According to r2SCAN+D3, Ti2CS MAX phase has a volume of 12.3 Å³ per atom. As measured, it has a volume of 12.49 Å³/atom (diffraction).